Compound & Space group & System & Method & Remark & Highest optical phonon frequency at Γ [cm-1] & expt. \\
\hline
Ru$_2$RhNi & P3m1, #156 & - & PET-OMat-S (machine-learned potential) & without LO-TO splitting & 272 & - \\
KAlMo$_2$O$_8$ & P-3m1, #164 & at 1.5 GPa & DFT-PBEsol & without LO-TO splitting & 1008 & KAlMo2O8 (P-3m1) at ambient pressure: highest zone-centre phonon = 1003 cm⁻¹ (powder, 295 K, Raman spectroscopy) \\
Fe2SSe & P-6m2 & - & DFT-PBE & without LO-TO splitting & 314 & - \\
ZnSiN$_2$ & P3m1, #156 & +2.4% biaxial strain in the (0001) plane & PET-OMAD-S (machine-learned potential) & without LO-TO splitting & 997 & - \\
Nb$_2$C & P-3m1, #164 & +0.8% biaxial strain in the (0001) plane & DFT-PBEsol & without LO-TO splitting & 623 & - \\
ZrZn$_3$ & Pm-3m, #221 & - & SevenNet-0 (machine-learned potential) & without LO-TO splitting & 190 & - \\
Y$_6$ScInN$_8$ & C2/m, #12 & - & SevenNet-0 (machine-learned potential) & without LO-TO splitting & 546 & - \\
Ta$_3$W$_5$ & Pmmm, #47 & - & DFT (LDA) & without LO-TO splitting & 222 & - \\
cubic LaAlO$_3$ & Pm-3m, #221 & +1% biaxial strain in the (001) plane & revPBE+D3(BJ) & without LO-TO splitting & 700 & - \\
C40 MoSi$_2$ & - & - & DFT-PBEsol & without LO-TO splitting & 416 & MoSi2 (I4/mmm): highest zone-centre phonon = 440 cm⁻¹ (Raman scattering) \\
NiAl2 & P-3m1 & +1.5% biaxial strain in the (0001) plane & DFT-r2SCAN & without LO-TO splitting & 364 & - \\
delta′-NbN & P63/mmc & +0.8% biaxial strain in the (0001) plane & DFT-PBEsol & without LO-TO splitting & 654 & - \\
Ca2FeTaO6 & P4/mmm & - & SevenNet-0 (machine-learned potential) & without LO-TO splitting & 748 & - \\
In$_2$GaSb$_3$ & Imm2, #44 & +3.6% uniaxial strain along [100] & DFT-PBEsol & without LO-TO splitting & 203 & - \\
zinc-blende ZnS & - & -2.4% biaxial strain in the (001) plane & Stillinger-Weber (force field) & without LO-TO splitting & 480 & unstrained ZnS (F-43m): highest zone-centre phonon = 277.5 cm⁻¹ (16 K, Raman scattering) \\
ordered Sc$_{0.5}$Al$_{0.5}$N & P3m1, #156 & at 16 GPa & DFT-PBE & without LO-TO splitting & 730 & - \\
Sb$_2$Se$_3$ & Pnma, #62 & - & PBE+D3(BJ) & without LO-TO splitting & 215 & highest zone-centre phonon = 213.3 cm⁻¹ (orthorhombic Pbnm, single crystal, Raman spectroscopy) \\
IrCu$_2$ & P-3m1, #164 & - & PET-OMat-S (machine-learned potential) & without LO-TO splitting & 239 & - \\
IrNi$_3$GeSi$_3$ & Pm, #6 & - & MACE-MPA-0 (machine-learned potential) & without LO-TO splitting & 390 & - \\
Rb$_2$Ge$_2$Cl$_3$I$_3$ & Pmmm, #47 & - & PET-OMat-S (machine-learned potential) & without LO-TO splitting & 145 & - \\
Si8C7Ge & Pm & - & PET-OMAD-S (machine-learned potential) & without LO-TO splitting & 865 & - \\
Sc$_3$YN & Pm-3m, #221 & - & MACE-MPA-0 (machine-learned potential) & without LO-TO splitting & 229 & - \\
Y$_3$InO & Pm-3m, #221 & - & MACE-MPA-0 (machine-learned potential) & without LO-TO splitting & 316 & - \\
NbTaC2 & R-3m & on the lattice of HfTaC2 & PET-OMAD-S (machine-learned potential) & without LO-TO splitting & 644 & - \\
AlB2-type YB$_2$ & P6/mmm, #191 & +2% biaxial strain in the (0001) plane, other dimensions held & DFT-r2SCAN & without LO-TO splitting & 587 & - \\
BN & - & isolated sheet, +2% biaxial strain in its plane & Tersoff (force field) & without LO-TO splitting & 1544 & - \\
SiO$_2$ & Ama2, #40 & - & DFT-PBEsol & without LO-TO splitting & 1193 & SiO2 (rutile (stishovite), P42/mnm): highest zone-centre phonon = 967 cm⁻¹ (Raman scattering) \\
WSeTe & - & sheet, +2% biaxial strain in its plane & CHGNet 0.3.0 (machine-learned potential) & without LO-TO splitting & 221 & - \\
Sr2RuNbO6 & P4/mmm & - & MACE-MPA-0 (machine-learned potential) & without LO-TO splitting & 586 & - \\
PbGeO$_2$ & P4mm, #99 & - & rev-vdW-DF2 & without LO-TO splitting & 429 & - \\
BaSO$_3$ & P2$_1$/m, #11 & - & DFT-PBEsol & without LO-TO splitting & 941 & - \\
YTlTe$_2$ & I4/mcm, #140 & - & DFT-PBEsol & without LO-TO splitting & 184 & - \\